{"formula": "ScAu3", "sg": "Pm-3m", "xc": "DFT-r2SCAN", "E_form [eV per atom]": -0.5}
{"formula": "HfSSi", "sg": "P4/nmm, No. 129", "experiment": "band gap = 0 eV (PbFCl-type tetragonal, metallic, no gap)", "xc": "DFT-r2SCAN", "theoretical energy gap [eV]": 0.0}
{"formula": "O10Sr4Ti3", "sg": "I4/mmm, No. 139", "xc": "DFT-r2SCAN", "crystal density [g/cm^3]": 5.06, "formation energy with respect to competing phases [meV/atom]": -1, "cohesive energy [eV per atom]": 6.32}
{"formula": "cubic perovskite strontium ferrate(IV)", "xc": "DFT-r2SCAN", "E_form [eV per atom]": -2.3}